trigonal InGaP2 [P3m1], biaxially strained by -1.2% in the (0001) plane / DFT-LDA / calculated band gap: 0.57 eV; vs experiment: unstrained InGaP2 (phase not stated): band gap = 1.86 eV (lattice-matched to GaAs; varies with ordering)
cubic perovskite PbVO3, AFM, alternating (111) planes / HSE03 / calculated band gap: 0.00 eV
orthorhombic BaPbZr2O6 [Amm2] / SCAN / calculated band gap: 3.99 eV
tetragonal VMoN2 [P4/mmm], at a pressure of 6 GPa / DFT-LDA / calculated band gap: 0.00 eV
K2Se [P63/mmc], on the lattice of K2S / HSE06@PBE / calculated band gap: 3.49 eV
zinc-blende AlP [F-43m], -3% biaxial strain in the (110) plane, other dimensions held / HSE06@PBE / calculated band gap: 2.01 eV; vs experiment: unstrained AlP (F-43m): band gap = 2.45 eV (300 K, indirect absorption edge)
LaH3 [Fm-3m], +0.5% uniaxial strain along [110] / DFT (r2SCAN) (remark: doubtful: so small a gap may close between the k-points) / calculated band gap: 0.09 eV; vs experiment: unstrained LaH3 (Fm-3m): optical gap = 1.87 eV
monoclinic CoNi3Ge2Si2 [Pm], +1.5% strain applied along the [010] axis / DFT (PBE) / calculated band gap: 0.00 eV